First-principles data

With r²SCAN, we obtain for Ba2LaAu3O7 (Pmmm, no. 47) a volumetric mass density of 8.704 g/cm³, an average distance from each atom to its closest neighbor of 2.226 Å, a lattice parameter a of 4.015 Å, a b-axis length of 4.227 Å, a cell parameter along the c axis of 12.55 Å and an average distance from the Au site to the atoms in its nearest-neighbour shell of 2.135 Å.
With GGA-PBE, we obtain for TiNiSi (F-43m) (-3.6% biaxial strain in the (110) plane) a volumetric mass density of 5.428 g/cm³, an average distance from each atom to its closest neighbor of 2.337 Å, a smallest first-neighbour distance of nickel of 2.334 Å, a maximum first-shell bond length around nickel of 2.417 Å and a lattice strain perpendicular to the (110) planes of 2.333 %.
With GGA-PBEsol, we obtain for zinc-blende HfN (+2% (110) biaxial strain) a volumetric mass density of 10.76 g/cm³, an average distance from each atom to its closest neighbor of 2.122 Å, a smallest first-neighbour distance of nitrogen of 2.122 Å, a maximum first-shell bond length around nitrogen of 2.137 Å and a lattice strain perpendicular to the (110) planes of -1.635 %. As measured, unstrained HfN (fcc, Fm-3m) has a density of 13.84 g/cm³ (theoretical density).
With GGA-PBEsol, we obtain for bixbyite Ga2O3 a volumetric mass density of 6.197 g/cm³, an average distance from each atom to its closest neighbor of 1.945 Å, a lattice parameter a of 9.297 Å and an average nearest-neighbor distance at the 6-coordinate Ga site of 2.004 Å. As measured, Ga2O3 (Ia-3) has a = 9.255 Å (film, X-ray diffraction). As measured, Ga2O3 (hexagonal) has a density of 6440 kg/m³.
Calculations on CoNi2Sn6 (P-3m1) with GGA-PBE yield a volumetric mass density of 7.983 g/cm³, an average distance from each atom to its closest neighbor of 2.696 Å, a lattice parameter a of 4.449 Å, a cell parameter along the c axis of 10.78 Å and an average distance from the Sn site to the atoms in its nearest-neighbour shell of 2.848 Å.
Calculations on cubic Ba2BiSbO6 (+1.2% (001) biaxial strain) with r²SCAN yield a volumetric mass density of 7.244 g/cm³, an average distance from each atom to its closest neighbor of 2.237 Å, a smallest first-neighbour distance of oxygen of 1.984 Å, a maximum first-shell bond length around oxygen of 2.011 Å and a lattice strain perpendicular to the (001) planes of -0.625 %.
Calculations on TaNbSe5 (Cm) with GGA-PBEsol yield a volumetric mass density of 5.613 g/cm³, an average distance from each atom to its closest neighbor of 2.405 Å, a lattice parameter a of 15.17 Å, a b-axis length of 4.997 Å, a cell parameter along the c axis of 5.219 Å and a lattice angle β of the conventional cell of 90.36 °.
Calculations on hexagonal GeSb2Te4 (R-3m) with rVV10 yield a volumetric mass density of 6.201 g/cm³, an average distance from each atom to its closest neighbor of 3.053 Å, a lattice parameter a of 4.381 Å, a cell parameter along the c axis of 39.95 Å and an average nearest-neighbor distance at the 6-coordinate Te site of 3.200 Å. As measured, GeSb2Te4 (R-3m) has a density of 6.467 g/cm³ (stable, layered, calculated from lattice parameters) and a = 4.24, c = 41.125 Å (stable, layered).
Calculations on V2MoNiSi2 (R3m, no. 160) with GGA-PBEsol yield a volumetric mass density of 6.333 g/cm³, an average distance from each atom to its closest neighbor of 2.417 Å, a lattice parameter a of 4.028 Å, a cell parameter along the c axis of 17.50 Å and an average nearest-neighbor distance at the 8-coordinate Mo site of 2.598 Å.
With GGA-PBEsol, we obtain for VW3 (Cmmm, no. 65) a volumetric mass density of 16.60 g/cm³, an average distance from each atom to its closest neighbor of 2.650 Å, a lattice parameter a of 3.113 Å, a b-axis length of 4.438 Å, a cell parameter along the c axis of 8.723 Å and an average distance from the W site to the atoms in its nearest-neighbour shell of 2.839 Å.
With GGA-PBEsol, we obtain for HfSiC2 (P6_3mc, no. 186) a volumetric mass density of 7.373 g/cm³, an average distance from each atom to its closest neighbor of 1.956 Å, a lattice parameter a of 3.309 Å, a cell parameter along the c axis of 21.91 Å and an average nearest-neighbor distance at the 4-coordinate Hf site of 2.118 Å.
Calculations on cubic AlAs (-1.6% (110) biaxial strain) with r²SCAN yield a volumetric mass density of 3.784 g/cm³, an average distance from each atom to its closest neighbor of 2.432 Å, a smallest first-neighbour distance of aluminum of 2.432 Å, a maximum first-shell bond length around aluminum of 2.449 Å and a lattice strain perpendicular to the (110) planes of 0.999 %. Measurements on unstrained AlAs (cubic, F-43m) find a density of 3.731 g/cm³ (single crystal).
With GGA-PBE, we obtain for CuInO2 (Pna21) a volumetric mass density of 4.888 g/cm³, an average distance from each atom to its closest neighbor of 1.894 Å, a lattice parameter a of 6.703 Å, a b-axis length of 6.592 Å, a cell parameter along the c axis of 6.469 Å and a minimum pair distance r_min around Cu sites of 1.832 Å.
With GGA-PBEsol, we obtain for InNaO (P4/mmm, no. 123) a volumetric mass density of 5.139 g/cm³, an average distance from each atom to its closest neighbor of 2.269 Å, a lattice parameter a of 3.344 Å, a cell parameter along the c axis of 4.444 Å and an average nearest-neighbor distance at the 2-coordinate Na site of 2.365 Å.
With rev-vdW-DF2, we obtain for HgZnSe2 (P-3m1, no. 164) a volumetric mass density of 6.727 g/cm³, an average distance from each atom to its closest neighbor of 2.578 Å, a lattice parameter a of 4.263 Å, a cell parameter along the c axis of 13.30 Å and an average nearest-neighbor distance at the 4-coordinate Se site of 2.653 Å.
Calculations on Li2RhGaO4 (P-3m1, no. 164) with GGA-PBEsol yield a volumetric mass density of 4.635 g/cm³, an average distance from each atom to its closest neighbor of 1.829 Å, a lattice parameter a of 3.059 Å, a cell parameter along the c axis of 11.08 Å and an average nearest-neighbor distance at the 6-coordinate Ga site of 2.032 Å.
Calculations on CdS (P6_3mc, no. 186) with GGA-PBEsol yield a volumetric mass density of 4.856 g/cm³, an average distance from each atom to its closest neighbor of 2.522 Å, a lattice parameter a of 4.120 Å, a cell parameter along the c axis of 26.89 Å and an average nearest-neighbor distance at the 4-coordinate Cd site of 2.522 Å. When CdS (greenockite, hexagonal, P63mc) is measured, the density is 4.82 g/cm³.
Calculations on HfSnTe4 (P-3m1) with PBE+D3(BJ) yield a volumetric mass density of 7.444 g/cm³, an average distance from each atom to its closest neighbor of 2.909 Å, a lattice parameter a of 3.991 Å, a cell parameter along the c axis of 13.06 Å and an average nearest-neighbor distance at the 3-coordinate Te site of 2.909 Å.
With GGA-PBEsol, we obtain for Hf3ZrS8 (Pmm2, no. 25) a volumetric mass density of 6.189 g/cm³, an average distance from each atom to its closest neighbor of 2.513 Å, a lattice parameter a of 4.340 Å, a b-axis length of 8.667 Å, a cell parameter along the c axis of 6.300 Å and an average nearest-neighbor distance at the 2-coordinate S site of 2.517 Å.
Calculations on Y2SbBi (R-3m, no. 166) with GGA-PBEsol yield a volumetric mass density of 7.168 g/cm³, an average distance from each atom to its closest neighbor of 3.077 Å, a lattice parameter a of 4.365 Å, a cell parameter along the c axis of 21.42 Å and an average nearest-neighbor distance at the 6-coordinate Y site of 3.088 Å.
Calculations on CrAuO2 (R-3m, no. 166) (pressurized to 10 GPa) with GGA-PBEsol yield a volumetric mass density of 10.43 g/cm³, an average distance from each atom to its closest neighbor of 1.975 Å and an average nearest-neighbor distance at the 6-coordinate Cr site of 1.950 Å.
Calculations on Hf2Mo2C3N (R3m, no. 160) with LDA yield a volumetric mass density of 11.53 g/cm³, an average distance from each atom to its closest neighbor of 2.188 Å, a lattice parameter a of 3.125 Å, a cell parameter along the c axis of 30.61 Å and an average nearest-neighbor distance at the 6-coordinate Mo site of 2.188 Å.
With GGA-PBEsol, we obtain for Li (Fm-3m, no. 225) a volumetric mass density of 0.575 g/cm³, an average distance from each atom to its closest neighbor of 3.049 Å, a lattice parameter a of 4.311 Å and a minimum pair distance r_min around Li sites of 3.049 Å. As measured, Li (Fm-3m) has a density of 0.5445 g/cm³ (ccp, 78 K) and a = 4.379 Å (fcc, 79 K).
Calculations on AgLiTa2O6 (Cmmm, no. 65) with GGA-PBE yield a volumetric mass density of 7.845 g/cm³, an average distance from each atom to its closest neighbor of 2.095 Å, a lattice parameter a of 7.789 Å, a b-axis length of 7.829 Å, a cell parameter along the c axis of 3.976 Å and an average nearest-neighbor distance at the 8-coordinate Ag site of 2.637 Å.
Calculations on Ge3C (P3m1, no. 156) with GGA-PBE yield a volumetric mass density of 5.377 g/cm³, an average distance from each atom to its closest neighbor of 2.150 Å, a lattice parameter a of 3.637 Å, a cell parameter along the c axis of 6.199 Å and an average nearest-neighbor distance at the 4-coordinate C site of 2.140 Å.
With GGA-PBEsol, we obtain for Ge2SnTiO6 (P4/mmm, no. 123) a volumetric mass density of 5.579 g/cm³, an average distance from each atom to its closest neighbor of 2.084 Å, a lattice parameter a of 3.941 Å, a cell parameter along the c axis of 7.817 Å and an average nearest-neighbor distance at the 12-coordinate Ge site of 2.780 Å.
With GGA-PBEsol, we obtain for AuCoIn (P6_3/mmc, no. 194) a volumetric mass density of 13.10 g/cm³, an average distance from each atom to its closest neighbor of 2.626 Å, a lattice parameter a of 4.448 Å, a cell parameter along the c axis of 5.485 Å and an average nearest-neighbor distance at the 11-coordinate Co site of 2.787 Å.
Calculations on Heusler YbAu2In (+1.5% (111) biaxial strain) with GGA-PBEsol yield a volumetric mass density of 13.97 g/cm³.
With GGA-PBE, we obtain for anti-CdI2-type Ag2O a volumetric mass density of 8.730 g/cm³, an average distance from each atom to its closest neighbor of 2.339 Å, a lattice parameter a of 3.195 Å, a cell parameter along the c axis of 4.985 Å and an average nearest-neighbor distance at the 6-coordinate O site of 2.339 Å. Measurements on it find a = 3.072, c = 4.941 Å (anti-CdI2 type, high-temperature/high-pressure form). Measurements on Ag2O (cuprite type, Pn-3m) find a density of 7.318 g/cm³ (from cell volume).
Calculations on Ca2FeNbO6 (P4/mmm) with GGA-PBE yield a volumetric mass density of 4.453 g/cm³, an average distance from each atom to its closest neighbor of 2.080 Å, a lattice parameter a of 3.917 Å, a cell parameter along the c axis of 7.896 Å and an average nearest-neighbor distance at the 6-coordinate Fe site of 1.966 Å.
With GGA-PBEsol, we obtain for Co2P (Fm-3m) (+2.25% biaxial strain in the (001) plane) a volumetric mass density of 7.236 g/cm³, an average distance from each atom to its closest neighbor of 2.231 Å, a smallest first-neighbour distance of phosphorus of 2.231 Å, a maximum first-shell bond length around phosphorus of 2.231 Å and a lattice strain perpendicular to the (001) planes of -1.219 %. Measurements on unstrained Co2P (Pnma) find a density of 7.4 g/cm³ (pycnometry).
Calculations on Hg2SSe (P-4m2) with GGA-PBEsol yield a volumetric mass density of 7.789 g/cm³, an average distance from each atom to its closest neighbor of 2.587 Å, a lattice parameter a of 4.256 Å, a cell parameter along the c axis of 6.027 Å and an average nearest-neighbor distance at the 4-coordinate Hg site of 2.608 Å.